Computed values

At the DFT-r2SCAN level, Li3Pd3Tl2 (R3m) shows a shear modulus of elasticity of 17 GPa and a Young's modulus of 48 GPa.

At the DFT-r2SCAN level, CrRe2O8 (P-3m1) shows a shear modulus of elasticity of 20 GPa and a Young's modulus of 50 GPa.

According to r2SCAN+rVV10, GaTeBr (Pnnm) has a shear modulus of elasticity of 14 GPa and a Young's modulus of 34 GPa.

According to DFT-r2SCAN, Hf3Pd5 (P4/mmm) has a shear modulus of elasticity of 56 GPa and a Young's modulus of 152 GPa.

At the r2SCAN+rVV10 level, ordered Cd0.2Zn0.8S (R3m) shows a shear modulus of elasticity of 29 GPa and a Young's modulus of 78 GPa.

According to DFT-r2SCAN, FeAl2O4 (I41/amd) has a shear modulus of elasticity of 83 GPa and a Young's modulus of 221 GPa. When FeAl2O4 (Fd-3m) is measured, the shear modulus is 84.5 GPa (single crystal, MHz ultrasonics).

At the r2SCAN+rVV10 level, HgInSbTe (R3m) shows a shear modulus of elasticity of 18 GPa and a Young's modulus of 47 GPa.

At the DFT-r2SCAN level, Zn15RuO16 (P1) shows a shear modulus of elasticity of 39 GPa and a Young's modulus of 107 GPa.

According to DFT-r2SCAN, Ti2CdN (P6_3/mmc) has a shear modulus of elasticity of 91 GPa and a Young's modulus of 226 GPa.

At the r2SCAN+rVV10 level, C4P2F12 (P2_1/c) shows a shear modulus of elasticity of 6 GPa and a Young's modulus of 15 GPa.

At the DFT-r2SCAN level, LiInO2 (R-3m) shows a shear modulus of elasticity of 50 GPa and a Young's modulus of 130 GPa.

At the DFT-r2SCAN level, Li3BaIn9 (C2/m) shows a shear modulus of elasticity of 17 GPa and a Young's modulus of 45 GPa.